DFT results

* B1 AlN, ε_biax = +2.4% in the (001) plane: GGA-PBEsol (remark: without LO-TO splitting) highest zone-center phonon 546 cm-1 [observed: AlN (F-43m): highest zone-centre phonon = 646 cm⁻¹ (film, infrared spectroscopic ellipsometry)]
* InGaS2 in P21/m, +1.6% biaxial strain in the (010) plane: LDA (remark: without LO-TO splitting) highest zone-center phonon 420 cm-1